DFT results

We ran r2SCAN+rVV10 on PtRh2Se5 (P21/c) and found that its atomic volume is 19.0 Å^3/atom.
When SiSe (P1, No. 1) is calculated with r2SCAN+rVV10, the atomic volume is 23.8 Å^3/atom.
When MgHf3Mo (P3, No. 143) is calculated with r2SCAN, the atomic volume is 21.0 Å^3/atom.
When ZnO (P63/mmc) is calculated with r2SCAN, the atomic volume is 9.9 Å^3/atom. In the lab, ZnO (P63mc) shows a volume of 11.90 Å³/atom (293 K, diffraction).
We ran r2SCAN on Au2RuO6 (I4/mmm, No. 139) and found that its atomic volume is 12.9 Å^3/atom.
When ZrMo2O6 (P21/c) is calculated with r2SCAN, the atomic volume is 11.6 Å^3/atom.
We ran r2SCAN on TiRu3B2 (Amm2, No. 38) and found that its atomic volume is 11.2 Å^3/atom.
When CaHf5Pd (Cmcm) is calculated with r2SCAN, the atomic volume is 22.1 Å^3/atom.
When Al2MoO6 (P42/mnm) is calculated with r2SCAN+rVV10, the atomic volume is 9.5 Å^3/atom.
When Mo2OF4 (Cc) is calculated with r2SCAN+U, the atomic volume is 13.3 Å^3/atom.
We ran r2SCAN+rVV10 on Pd2SnRuTe6 (P2/m) and found that its atomic volume is 24.6 Å^3/atom.
We ran r2SCAN on Ag3ScGeO5 (P2/c, No. 13) and found that its atomic volume is 13.1 Å^3/atom.
We ran r2SCAN+rVV10 on WMoO5 (P-1, No. 2) and found that its atomic volume is 11.7 Å^3/atom.
We ran r2SCAN on Ba2Co2O5 (I41/amd) and found that its atomic volume is 15.5 Å^3/atom.
We ran r2SCAN on Cu4In3AlSe8 (P1) and found that its atomic volume is 23.8 Å^3/atom.
When Cr2Pt4Si (I4/mmm, No. 139) is calculated with r2SCAN, the atomic volume is 15.0 Å^3/atom.
When Lu2MoO5 (C2/m) is calculated with r2SCAN, the atomic volume is 12.6 Å^3/atom.
We ran r2SCAN on WBeB (I41md, No. 109) and found that its atomic volume is 9.2 Å^3/atom.
We ran r2SCAN+U+rVV10 on Ni2ZrRuCl12 (Pc, No. 7) and found that its atomic volume is 23.1 Å^3/atom.
We ran r2SCAN on Ti4As3 (I-43d, No. 220) and found that its atomic volume is 16.1 Å^3/atom.
We ran rev-vdW-DF2 on HgTe (Pnma) and found that its atomic volume is 32.0 Å^3/atom. As measured, HgTe (F-43m) has a volume of 34.01 Å³/atom (diffraction).
We ran r2SCAN+rVV10 on Cu3PdSbSe5 (P21/m, No. 11) and found that its atomic volume is 21.3 Å^3/atom.
When Cu3ScTi3O9 (P3) is calculated with r2SCAN, the atomic volume is 11.7 Å^3/atom.
We ran r2SCAN+rVV10 on ZnGeSiO5 (P21) and found that its atomic volume is 13.3 Å^3/atom.
When Ca3Ru (R-3m, No. 166) is calculated with r2SCAN, the atomic volume is 35.8 Å^3/atom.
We ran r2SCAN on Ba3NiTe4 (Cmcm, No. 63) and found that its atomic volume is 38.6 Å^3/atom.
When Ag2GeO3 (Aem2, No. 39) is calculated with r2SCAN, the atomic volume is 15.1 Å^3/atom.
When Pb3In4O12 (R3, No. 146) is calculated with r2SCAN, the atomic volume is 13.0 Å^3/atom.
When In2B3 (C2/m, No. 12) is calculated with r2SCAN, the atomic volume is 15.8 Å^3/atom.
We ran r2SCAN+rVV10 on Bi2SiTe5 (P1, No. 1) and found that its atomic volume is 34.1 Å^3/atom.
When ZnTi2GeS6 (P-3m1, No. 164) is calculated with r2SCAN+rVV10, the atomic volume is 18.3 Å^3/atom.
We ran r2SCAN+rVV10 on Ru3Se5F2 (P21, No. 4) and found that its atomic volume is 17.5 Å^3/atom.